Experimentally, HgS (F-43m) has a volume of 25.05 Å³/atom (diffraction). Calculations on beta-mercury sulfide with vdW-DF-cx yield a mean atomic volume of 26.1 Å³/atom.
Experiment gives unstrained Ga2Se3 (Cc) a volume of 24.56 Å³/atom (diffraction). With DFT-r2SCAN, we obtain for beta-Ga2Se3 [Cc] (+2% uniaxial strain along [001]) a mean atomic volume of 25.4 Å³/atom.
When unstrained PbZrO3 (Pbam) is measured, the volume is 14.25 Å³/atom (300 K, diffraction). Calculations on orthorhombic lead zirconate (+1% (001) biaxial strain) with DFT-HSE06 yield a mean atomic volume of 14.5 Å³/atom.
Calculations on AuPd2CuSn2 [P3m1] (+0.5% uniaxial strain along [1-100]) with DFT-r2SCAN yield a mean atomic volume of 17.0 Å³/atom.